Computed values

Experimentally, PtS2 (P-3m1) has a volume of 18.26 Å³/atom (diffraction). At the PBE+D3(BJ) level, PtS2 (space group P-3m1) shows a volume of 17.3 Å³/atom. At the GGA-PBE level, tetragonal TiZrO4 (space group I4_1/amd, tetragonal) shows a volume of 12.6 Å³/atom. At the MACE-MPA-0 (machine-learned potential) level, orthorhombic ZnMg3O4 (space group Pmmm, orthorhombic) shows a volume of 9.8 Å³/atom. At the GGA-PBEsol level, orthorhombic Sn2SiC (space group Pmn2_1, orthorhombic) shows a volume of 18.7 Å³/atom. At the PET-MAD-S 1.6 (machine-learned potential) level, monoclinic BiIn4Ag3 (space group Pm, monoclinic) shows a volume of 23.8 Å³/atom. At the GGA-PBEsol level, TlSrI3 (space group Cmcm) shows a volume of 41.2 Å³/atom. According to r²SCAN, orthorhombic NiFeB (space group Fmmm, orthorhombic) has a volume of 8.9 Å³/atom. Experiment gives Ni3V (I4/mmm) a volume of 11.31 Å³/atom (diffraction). At the r²SCAN level, D022 Ni3V shows a volume of 10.9 Å³/atom. At the PET-MAD-S 1.6 (machine-learned potential) level, monoclinic Al2Ga4SbP2N3 (space group Pm, monoclinic) shows a volume of 16.2 Å³/atom. Experiment gives TiSe2 (P-3m1) a volume of 21.60 Å³/atom (diffraction). At the DFT-LDA level, 1T-TiSe2 (space group P-3m1) shows a volume of 20.1 Å³/atom. According to PBE+D3, rhombohedral ZnCdSeTe (space group R3m, rhombohedral) has a volume of 29.2 Å³/atom. Experiment gives Cd (P63/mmc) a volume of 21.59 Å³/atom (diffraction). According to GGA-PBEsol, hcp Cd (space group P6_3/mmc, hexagonal) has a volume of 20.5 Å³/atom.